r2SCAN run on SrSnTe₂ (Pm) finished: E_f = -1.14 eV per atom
r2SCAN run on ordered Hf₀.₅Ti₀.₅O₂ (I4₁/a) finished: E_f = -3.54 eV per atom [experiment: HfTiO4 (orthorhombic alpha-PbO2 type, disordered, Pbcn): formation enthalpy = -2034 kJ/mol (powder, 298 K, oxide-melt solution calorimetry with tabulated oxide enthalpies)]
r2SCAN run on YB₃C₃ (Pm3̄n) finished: E_f = -0.11 eV per atom
HSEsol run on Ba₂₄AuIn₁₅P₃₂ (P1) finished: E_f = -0.93 eV per atom
r2SCAN+rVV10 run on Tl₂MgS₂ (C2/c), non-spin-polarized finished: E_f = -0.84 eV per atom
r2SCAN+U run on V₂Si₄O₁₃ (C2) finished: E_f = -2.69 eV per atom
r2SCAN run on Be₄Si₃BC₃N (R3m) finished: E_f = -0.38 eV per atom
r2SCAN run on ordered Hf₀.₂₅Zr₀.₇₅IF₃ (C2/m) finished: E_f = -3.28 eV per atom
r2SCAN+rVV10 run on CsY₃Te₄ (R3̄m) finished: E_f = -1.61 eV per atom
r2SCAN+D4 run on Sc2Se3 (R-3m) finished: E_f = -1.92 eV per atom
r2SCAN run on YMnFeO₄ (Pnma) finished: E_f = -2.53 eV per atom
r2SCAN+rVV10 run on ordered Mg₀.₅HgZn₀.₅Ga₃As₃Se₂ (Pm) finished: E_f = -0.52 eV per atom
HSE06 run on ordered AgAl₅Se₀.₄S₇.₆ (C2) finished: E_f = -1.07 eV per atom
r2SCAN run on Tl₂ZrTeO₆ (R3) finished: E_f = -1.81 eV per atom
r2SCAN run on ordered Li₄Sr₁.₅Ca₁.₅Si₂N₆ (P1) finished: E_f = -1.09 eV per atom
r2SCAN+rVV10 run on Zn₄Re₂Te₃O₂₀ (P3̄) finished: E_f = -1.42 eV per atom